Calculated properties

| Crystal | Symmetry | Case | Theory | Result | measured |
|---|---|---|---|---|---|
| hexagonal ZnTe | P6422 | sheared by +2.25% between the [0001] and [1-100] axes | rSCAN | energy difference ΔE with respect to the unstrained lattice 1.097 meV per atom; σ_shear 0.695 GPa | - |
| tetragonal AgCo2Al3 | P4/mmm | - | GGA-PBEsol | heat of formation -0.4 eV/atom | - |
| orthorhombic SiO2 | C2221 | sheared by +2.4% between the [100] and [010] axes | r²SCAN+D3(BJ)-ATM | one-third of the trace of the high-frequency dielectric tensor 2.154; mean long-wavelength refractive index 1.468 | unstrained SiO2 (phase not stated): refractive index = 1.55 (mean index); unstrained SiO2 (α-quartz, P3121): electronic permittivity = 2.4 |
| tetragonal AlBP2 | P-4m2 | biaxially strained by +0.5% in the (001) plane | HSE | calculated lowest direct bandgap 1.571 eV | - |
| monoclinic As2Se3 | P21/c | biaxially strained by +2.25% in the (010) plane | r²SCAN+D3(BJ) | a-axis length 4.439 angstrom; b-axis lattice constant 9.895 angstrom; lattice parameter c 13.07 angstrom; mass density 4.740 g/cm^3; mean NN distance 2.413 angstrom; min. Se–1NN distance 2.397 angstrom | As2Se3 (P21/c): a = 4.284 Å (X-ray diffraction, on the paper's own axes); unstrained As2Se3 (monoclinic, P21/c): density = 4.85 g/cm³ (single crystal, 293 K) |
| orthorhombic Mg2PdO4 | Cmmm | - | AM05 | volume 11 A^3/atom | - |
| trigonal In2AlN3 | P3m1 | external pressure of 10 GPa | PET-OMAD-S (machine-learned potential) | volume 13 A^3/atom | - |
| tetragonal PtNiCu2 | P4/mmm | - | r²SCAN | basal-plane ρ_e-ph at 300 K 5.704 μΩ cm; 300 K lattice-scattering resistivity along c 6.674 μΩ cm; λ 0.218; electronic MFP λ_e (T = 300 K) 14.22 nm | - |
| L10 CoPd | - | - | GGA-PBEsol | electronic DOS in a window of about ±0.2 eV centered on the Fermi energy 1.214 states/eV per atom; average electron speed at the Fermi level 3.235 10⁵ m/s; spin polarization near the Fermi level -75.91 %; maximum spin magnetic moment on a single atom 1.911 μ_B | CoPd (phase not stated): ordered moment = 2 μB (for Co, neutron diffraction) |
| monoclinic CaAsH | P21/m | - | HSE | wavenumber of the lowest-lying optical phonon at the Brillouin zone centre (negative if imaginary) 74.53 cm-1 | - |
| Cs2SrMnI2Br4 | I4/mmm | - | vdW-DF-cx | total magnetic moment per atom 0.5 μB per atom | - |
| AlMoSiN | P63mc | - | MACE-MPA-0 (machine-learned potential) | heat of formation -0.1 eV/atom | - |